Simulation summary

Task: estimate the revTPSS result for Pb<sub>3</sub>CdS<sub>4</sub> (space group P4/mmm).
Answer: E<sub>form</sub> -0.50 eV/atom

Q: What does optB88-vdW give for CuPo (space group F-43m)?
A: The E<sub>form</sub> is 0.18 eV/atom.

Task: estimate the BEEF-vdW result for Ta3Mo5 (space group Imm2).
Answer: E<sub>form</sub> -0.15 eV/atom

Q: What does rSCAN give for Na<sub>5</sub>InF<sub>8</sub> (space group I-4) (remark: doubtful: it includes the strain energy of another functional's geometry)?
A: The E<sub>form</sub> is -2.90 eV/atom.

Task: estimate the LAK result for MgGa<sub>2</sub>S<sub>4</sub> (space group R3m) (remark: doubtful: it includes the strain energy of another functional's geometry).
Answer: E<sub>form</sub> -1.02 eV/atom

Q: What does r²SCAN+D4 give for C<sub>7</sub>H<sub>6</sub>N<sub>4</sub>Te (space group P-1)?
A: The E<sub>form</sub> is 0.13 eV/atom.

Task: estimate the PET-MAD-S 1.6 (machine-learned potential) result for K<sub>2</sub>SiH<sub>6</sub> (space group Fm-3m).
Answer: E<sub>form</sub> -0.22 eV/atom

Q: What does MACE-MPA-0+D3(BJ) (machine-learned potential) give for SrYAuS<sub>3</sub> (space group C2/m)?
A: The E<sub>form</sub> is -1.68 eV/atom.

Q: What does PET-OMat-S (machine-learned potential) give for Sr2Rh2GeSi (space group P4mm)?
A: The E<sub>form</sub> is -0.74 eV/atom.

Task: estimate the rMS-RPBEl result for Cd<sub>3</sub>GeTe<sub>4</sub> (space group Pm-3m).
Answer: E<sub>form</sub> -0.21 eV/atom

Q: What does r2SCAN give for Ba<sub>2</sub>UCuO<sub>6</sub> (space group Fm-3m)?
A: The E<sub>form</sub> is -2.84 eV/atom.

Task: estimate the r2SCAN result for Mo<sub>6</sub>SnPb (space group Pm-3).
Answer: E<sub>form</sub> 0.24 eV/atom

Q: What does PBEsol give for CrV<sub>2</sub>NbN<sub>4</sub> (space group I-4m2) (remark: doubtful)?
A: The E<sub>form</sub> is -1.02 eV/atom.

Task: estimate the TM result for MgAu2Al (space group Fm-3m).
Answer: E<sub>form</sub> -0.41 eV/atom

Task: estimate the SCAN result for SrIrNiBiSb (space group P4/nmm) (remark: doubtful: it includes the strain energy of another functional's geometry).
Answer: E<sub>form</sub> -0.44 eV/atom

Task: estimate the PBEsol+D3(BJ) result for In2Al2AsSb3 (space group Fmm2) (remark: doubtful: it includes the strain energy of another functional's geometry).
Answer: E<sub>form</sub> -0.05 eV/atom

Q: What does SOGGA give for Mo<sub>4</sub>Mn<sub>5</sub>CrNi<sub>2</sub> (space group C2/m)?
A: The E<sub>form</sub> is -0.09 eV/atom.

Task: estimate the r2SCAN result for BeZnTe<sub>2</sub> (space group I-42d).
Answer: E<sub>form</sub> -0.51 eV/atom

Q: What does vdW-DF3-opt1 give for Hf2WSe3Te3 (space group P3m1)?
A: The E<sub>form</sub> is -0.75 eV/atom.

Task: estimate the PBEsol result for KLiZn<sub>3</sub>O<sub>4</sub> (space group Cm).
Answer: E<sub>form</sub> -1.56 eV/atom

Task: estimate the r²SCAN-L result for TiPt<sub>4</sub>Cu (space group F-43m).
Answer: E<sub>form</sub> -0.22 eV/atom

Task: estimate the PBEsol+D3 result for CdGa4Se7 (space group C2/c) (remark: doubtful: it includes the strain energy of another functional's geometry).
Answer: E<sub>form</sub> -0.47 eV/atom

Q: What does PBEsol give for PtAgCuAl (space group Pmmm)?
A: The E<sub>form</sub> is -0.38 eV/atom.

Task: estimate the PBEsol result for Y<sub>2</sub>Co<sub>3</sub>RhB<sub>4</sub>C<sub>2</sub> (space group C222).
Answer: E<sub>form</sub> -0.52 eV/atom

Task: estimate the PBEsol result for ZnGaAlS<sub>4</sub> (space group I-4).
Answer: E<sub>form</sub> -0.89 eV/atom

Task: estimate the SevenNet-l3i5 (machine-learned potential) result for Ti<sub>2</sub>ZrMoTe<sub>8</sub> (space group P2/m) (remark: doubtful: it includes the strain energy of another functional's geometry).
Answer: E<sub>form</sub> -0.61 eV/atom

Q: What does r²SCAN+SOC give for Ir3CuAl4 (space group I4/mmm) (I4/mmm order with 50% unlike pairs) (remark: doubtful: it includes the strain energy of another functional's geometry)?
A: The E<sub>form</sub> is -0.82 eV/atom.

Task: estimate the MACE-MPA-0 (machine-learned potential) result for Cu<sub>3</sub>In<sub>2</sub>Sn<sub>3</sub> (space group R-3m).
Answer: E<sub>form</sub> 0.22 eV/atom

Q: What does HSE06 give for Pd<sub>3</sub>In (space group Fm-3m) (remark: doubtful: it includes the strain energy of another functional's geometry)?
A: The E<sub>form</sub> is -0.62 eV/atom.
As measured, Pd3In (I4/mmm) has a formation enthalpy of -212.6 kJ/mol (powder, 320 K, liquid-tin solution calorimetry).

Task: estimate the r2SCAN result for BaSrSnBiO6 (space group F-43m).
Answer: E<sub>form</sub> -2.19 eV/atom

Task: estimate the MACE-MPA-0 (machine-learned potential) result for ScOs<sub>2</sub> (space group Fd-3m).
Answer: E<sub>form</sub> -0.32 eV/atom

Q: What does TM give for NaScBi<sub>2</sub>O<sub>6</sub> (space group R3) (remark: doubtful: the cell isn't fully relaxed)?
A: The E<sub>form</sub> is -1.86 eV/atom.